optB88-vdW gives elpasolite ScKCs2Cl6 a V/N of 31.8 Å^3/atom. HSE12s predicts that orthorhombic AuBO2 (space group Fmmm) has a V/N of 14.3 Å^3/atom. SCAN+rVV10 gives rhombohedral ZrTe2 (space group R-3m) a V/N of 32.1 Å^3/atom. GGA-PBEsol predicts that Ba2MgO3 (space group Immm) (remark: doubtful: two programs disagree under PBEsol) has a V/N of 16.6 Å^3/atom. HSE predicts that Pb4MgS5 (space group R-3m) (at 2 GPa) has a V/N of 24.0 Å^3/atom. r²SCAN+D3(BJ) predicts that monoclinic Zn2MgCl6 (space group C2/m) has a V/N of 21.4 Å^3/atom. rMS-RPBEl predicts that monoclinic InAg2Au2 (space group C2/m) has a V/N of 17.9 Å^3/atom. HSE gives tetragonal ZnAgCuSiSe4 (space group I-4) a V/N of 22.9 Å^3/atom. PET-OMat-S (machine-learned potential) predicts that monoclinic CdAg2SiSeTe3 (space group Cm) has a V/N of 30.8 Å^3/atom. PET-MAD-S 1.6 (machine-learned potential) predicts that thortveitite-type Sc2Ge2O7 (space group C2/m) has a V/N of 12.5 Å^3/atom. MACE-MPA-0 (machine-learned potential) gives monoclinic V4NiZn5O16 (space group C2/m) a V/N of 11.7 Å^3/atom. Measurements on unstrained SnZnCu2Se4 (I-42m) find a volume of 22.93 Å³/atom (diffraction). GGA-PBEsol gives kesterite SnZnCu2Se4 (-0.5% biaxial strain in the (100) plane) a V/N of 22.6 Å^3/atom.